First-principles data

crystal & symmetry & case & functional & volume [Å³/atom] & measured \\
\hline
tetragonal AgCuHgGeSe$_{4}$ & I$\bar{4}$ & +0.5% biaxial strain in the (100) plane & HISS & 24.7 & - \\
WMo3 & Immm & - & HSE03 & 15.5 & - \\
rhombohedral AuInO$_{2}$ & R$\bar{3}$m & - & BEEF-vdW & 15.6 & - \\
lonsdaleite (C) & P63/mmc & - & r²SCAN & 5.7 & volume 5.66 Å³/atom (diffraction) \\
trigonal ordered Hf$_{0.25}$Zr$_{0.25}$Ti$_{0.5}$S$_{2}$ & P3m1 & -3% uniaxial strain along [11-20] & MACE-MPA-0+D3(BJ) (machine-learned potential) & 20.1 & - \\
monoclinic Mg$_{2}$SSe$_{4}$TeZn$_{4}$ & C2/m, monoclinic & - & r²SCAN & 19.9 & - \\
orthorhombic NbAsS & Immm & +3% uniaxial strain along [001] & TM & 17.4 & - \\
CoSi2 & I4/mcm & - & SevenNet-l3i5 (machine-learned potential) & 12.2 & CoSi2 (Fm-3m): volume 12.87 Å³/atom (diffraction) \\